First-principles data

crystal	space group	case	method	result	measured
Mg3B2O2	R-3m	-	DFT (PBE)	volume 9.7 Å³ per atom	-
rhombohedral NaAsF6	-	compare: elements	DFT (PBEsol)	volume in PBEsol 14.79 Å³ per atom; formation energy in PBEsol -2.406 eV per atom	-
Sn2(BF4)F3	C2	-	r2SCAN+rVV10	density 3.95 g/cm³; cohesive energy 4.66 eV/atom	-
TlCdVO4	P1	-	r2SCAN meta-GGA	net magnetic moment 0.00 μB per atom	-
BaPt2Ga	P63/mmc	-	r2SCAN meta-GGA	volume 23.8 Å³ per atom	-
Cs2AgMoCl6	R3	-	r2SCAN+U+rVV10	volume 28.4 Å³ per atom	-
Bi2SiO5	P-1	-	r2SCAN meta-GGA	density 7.52 g/cm³; energy above competing phases 16 meV/atom; cohesive energy 4.91 eV/atom	-
ThFe2	Fd-3m	-	r2SCAN meta-GGA	net magnetic moment 1.25 μB per atom	-
LiCu3TiS4	P-43m	-	r2SCAN meta-GGA	electronic permittivity by r2SCAN 6.45	-
VOF	Pca21	-	DFT (PBE)	largest atomic moment 1.52 μB; magnetisation 0.70 T; lead of parallel spins over the best other order 3 meV per magnetic atom	-
Tl2Ca3(CN2)4	P-3m1	-	r2SCAN+rVV10	volume 16.1 Å³ per atom	-
HgIn2Se4	Fd-3m	-	HSE06 hybrid DFT	theoretical least direct gap 0.64 eV	HgIn2Se4 (I-4): band gap = 1.45 eV
CaAgP	P-62m	-	DFT (PBE)	formation energy -0.78 eV per atom	-
LiNi2P2	I4/mmm	-	DFT (PBE)	volume 13.1 Å³ per atom	volume = 13.04 Å³/atom (diffraction)
Ba2SnOS3	Ama2	-	HSE06 hybrid DFT	theoretical least direct gap 3.87 eV	-
NbS2I2	C2/m	-	an optimally tuned hybrid (PBE-based)	tuned share of exact exchange at short range 8.8 %; spread of the Wannier function that it's tuned on 3.34 Å²	-
LuAgSe2	R-3m	-	r2SCAN meta-GGA	volume 29.0 Å³ per atom	-
Mn3Co6Ge2Te	Immm	-	r2SCAN meta-GGA	density 8.98 g/cm³; energy above competing phases 111 meV/atom; cohesive energy 4.17 eV/atom; states at Fermi level 0.22 per eV per atom	-
Cu2MgSe2	P-3m1	-	r2SCANh	theoretical least direct gap 1.73 eV; density 5.78 g/cm³; energy above competing phases 37 meV/atom	-
K3Nb5O10	C2	-	DFT (PBEsol)	volume 13.8 Å³ per atom	-
LuAcCl6	P-6	-	r2SCAN+rVV10	theoretical band gap 4.90 eV	-
VCrAs2	Pnnm	-	r2SCAN meta-GGA	net magnetic moment 0.00 μB per atom	-
Ta3AsSe5	Cm	-	optB86b-vdW	formation energy -0.64 eV per atom	-
CoRhO4	P2/m	-	r2SCAN meta-GGA	largest atomic moment 0.54 μB; magnetisation 0.37 T; size of the spin polarisation at Fermi level 11 %; lead of parallel spins over the best other order 9 meV per magnetic atom	-
antiperovskite Ni3GaC	-	-	r2SCAN meta-GGA	net magnetic moment 0.00 μB per atom	-
W2Re4B3	Pbcn	-	r2SCAN meta-GGA	net magnetic moment 0.00 μB per atom	-
Pt2Al3	P-3m1	-	r2SCAN meta-GGA	volume 15.9 Å³ per atom	-
BaPtGe	P213	-	DFT (PBE)	formation energy -0.91 eV per atom	-
BiIrSe	Pca21	-	evGW0 from PBE	least direct gap by evGW0 1.27 eV	-
FePO4-II	-	-	r2SCAN+rVV10	density 3.92 g/cm³; cohesive energy 5.46 eV/atom	density = 3.86 g/cm³ (ε, orthorhombic, CrVO4 type, 298 K, average of several determinations, X-ray crystal structure)
NbVO2	R-3m	-	DFT (PBE)	net magnetic moment 0.00 μB per atom	-
ordered LiZr0.5Ti0.5O2	I-4m2	-	r2SCAN meta-GGA	bulk modulus 158 GPa	-